* Ga8NP7 in P-4m2: evGW0@r2SCAN theoretical bandgap energy 1.38 eV
* RbAcSeTe in R3m: PET-OMat-S (machine-learned potential) cell volume per atom 40.6 Å³ per atom
* La2Zn3 in P-3m1: mTASK density of states within about 0.2 eV of the Fermi energy 0.625 states/eV per atom
* SrCu2 in Fd-3m: r2SCAN crystal density 6.128 g/cm³, nearest-neighbor distance averaged over all atoms 2.898 angstrom, lattice parameter along the a axis 7.750 angstrom, average of the 6 shortest interatomic distances from the Cu site 2.740 angstrom
* ordered Sc0.4In0.2Al0.4N in R-3m, pressurized to 4 GPa: r2SCAN lattice parameter along the a axis 3.067 angstrom, unit cell dimension c 37.69 angstrom, crystal density 5.333 g/cm³, nearest-neighbor distance averaged over all atoms 2.142 angstrom, shortest Sc nearest-neighbour distance 2.207 angstrom, longest center-to-vertex distance in the Sc coordination polyhedron 2.207 angstrom
* Hf3Zr5S4 in Cm: PET-OMat-S (machine-learned potential) bulk modulus B_0 126 GPa
* CdPb3Se3Te in R3m: revTPSS (remark: doubtful: it relaxed to a cell whose proportions differ from the given one's by over 8%) heat of formation -0.41 eV/atom
* ordered In0.5Al0.25Ga0.25Se in P1: HSE06 theoretical smallest valence-to-conduction band gap at the same k-point 1.889 eV
* BaLaTe2 in R-3m: vdW-DF-cx Θ_D (elastic) 196.7 K
* Ca2ZnTe3 in P-3m1: SCAN+rVV10 heat of formation -1.20 eV/atom
* elemental manganese in R-3m, pressurized to 15 GPa: LDA wavenumber of the lowest-lying optical phonon at the Brillouin zone centre (negative if imaginary) 149.5 cm-1
* AgZn2I5 in P1: r2SCAN+D3(BJ)-ATM theoretical smallest valence-to-conduction band gap at the same k-point 2.974 eV
* Ca2La4Sn2CN in I4/mmm: HISS wavenumber of the lowest-lying optical phonon at the Brillouin zone centre (negative if imaginary) 38.26 cm-1
* SrZn2N2 in P-3m1: HSE06 theoretical smallest valence-to-conduction band gap at the same k-point 1.626 eV [expt.: band gap = 1.6 eV (powder)]
* ordered SrAuGe0.5Si0.5 in P4mm, at the lattice parameters of Sr2Rh2GeSi: HSE06 theoretical bandgap energy 0.00 eV
* ordered Ga0.25Al0.75As0.5P0.25Sb0.25 in Pm, biaxial ε_∥ = -1%, (001) plane: PET-OMAD-S (machine-learned potential) cell volume per atom 23.4 Å³ per atom
* BaCaAsBr in R-3m: PET-OMat-S (machine-learned potential) (remark: without LO-TO splitting) highest Γ-point phonon frequency 202 cm-1
* CsLuTeSe in R3m: PBEsol wavenumber of the lowest-lying optical phonon at the Brillouin zone centre (negative if imaginary) 53.44 cm-1, mean electronic dielectric constant ε_∞ 6.661, long-wavelength refractive index n_∞ averaged over polarisation directions 2.581, double refraction (n_e − n_o) -0.285
* NiZnSi in Imma: PET-OMat-S (machine-learned potential) cell volume per atom 14.3 Å³ per atom
* SnGeAs2 in I-42d: HSE06 density of states within about 0.2 eV of the Fermi energy 0.095 states/eV per atom
* TiTa3Si2 in Fmm2: r2SCAN cell volume per atom 15.8 Å³ per atom
* ordered BaGaTa0.5Nb0.5O5 in P-1: vdW-DF-cx (remark: doubtful: it includes the strain energy of another functional's geometry) heat of formation -2.79 eV/atom
* ScGe2TaO6 in Amm2: PBEsol wavenumber of the lowest-lying optical phonon at the Brillouin zone centre (negative if imaginary) 81.83 cm-1, mean electronic dielectric constant ε_∞ 5.357, average lattice thermal conductivity at 300 K 1.749 W/(m K), average lattice thermal conductivity of the isotopically pure crystal at 300 K 1.752 W/(m K), long-wavelength refractive index n_∞ averaged over polarisation directions 2.314
* Rh2PdAuNi4Ge4 in I4mm: r2SCAN wavenumber of the lowest-lying optical phonon at the Brillouin zone centre (negative if imaginary) 65.27 cm-1
* Ta2Ti3N5 in P-6m2: r2SCAN cell volume per atom 10.2 Å³ per atom
* Ge2Si in Fm-3m: HISS density of states within about 0.2 eV of the Fermi energy 0.411 states/eV per atom, average band velocity magnitude at E_F 14.40 10⁵ m/s
* chromium aluminium carbide in C2/m: PBEsol+SOC density of states within about 0.4 eV of the Fermi energy 0.872 states/eV per atom, largest local spin magnetic moment μ_spin 0.629 Bohr magnetons, magnitude of the largest atomic orbital magnetic moment 0.007 Bohr magnetons
* SrClBr in R-3m, under biaxial strain of +1% in the (11-20) plane, other dimensions fixed: r2SCAN low-frequency dielectric constant 8.1
* ordered Ti2CS0.5Se0.5 in P-6m2: MACE-MPA-0 (machine-learned potential) (remark: without LO-TO splitting) highest Γ-point phonon frequency 472 cm-1
* RhPdZnGa in P4mm: LDA theoretical bandgap energy 0.00 eV
* ordered Ti3Al0.5Ga0.5C in Fm-3m: r2SCAN heat of formation -0.71 eV/atom
* ordered Si1.5Ge0.5C in Cm: rSCAN density of states within about 0.4 eV of the Fermi energy 0.137 states/eV per atom